At the DFT (PBEsol) level, cubic PtCuAl (F-43m, cubic) shows a unit-cell parameter a of 5.690 Å, a ρ of 10.30 g/cm^3 and a nearest-neighbor distance averaged over all atoms of 2.464 Å. At the PBE+U level, monoclinic Ag₃V₂SbO₆ (C2/m, monoclinic) shows an atomic volume of 15 Å³/atom. According to GFN1-xTB (tight binding), willemite-II Si3N4 (I-43d) (+1.12% shear strain between [001] and [110]) has a strain-induced change in total energy of 0.534 meV atom⁻¹ and a σ_shear of 1.463 GPa. According to r2SCAN meta-GGA, Na2Br3 (R-3c) has an atomic volume of 29 Å³/atom. According to r2SCAN meta-GGA, triclinic V₂Mn₂O₃F₉ (P1, triclinic) has a magnetic moment of 0.6 μ_B/atom. At the DFT (PBEsol) level, trigonal GaAlBN₃ (P3m1, trigonal) (at 6 gigapascals) shows a reciprocal of the direction-averaged inverse hole effective mass of 0.656 m0. According to DFT (PBEsol), trigonal AuAgPdSn (P3m1, trigonal) (in the AuCuPdSn lattice) has a nearest-neighbor distance averaged over all atoms of 2.591 Å and an average distance from the Ag site to its 8 nearest neighbors of 2.642 Å. At the DFT (PBEsol) level, rhombohedral ordered Sn₀.₅Ge₂.₅N₄ (R-3m, rhombohedral) shows a calculated direct band gap of 1.600 eV. At the PET-OMat-S (machine-learned potential) level, monoclinic ordered TiVSi₁.₅Sn₀.₅ (Pm, monoclinic) shows a B0 of 136 GPa. At the DFT (PBEsol) level, tetragonal MgTiCo₆C₂ (P4/mmm, tetragonal) (+2% [100] uniaxial strain) shows an atomic volume of 10 Å³/atom. According to DFT (PBE), ScPb2TaO6 (Amm2) (-2% biaxial strain in the (001) plane) (remark: without LO-TO splitting) has a highest-frequency Γ mode without LO–TO splitting of 762 cm⁻¹. Experiment gives unstrained ScPb2TaO6 (Fm-3m) a highest zone-centre phonon of 823 cm⁻¹ (single crystal, Raman scattering). According to MS2, rhombohedral antimony (R-3m, rhombohedral) (remark: doubtful) has a density of states within about 0.4 eV of the Fermi energy of 0.165 states/eV per atom.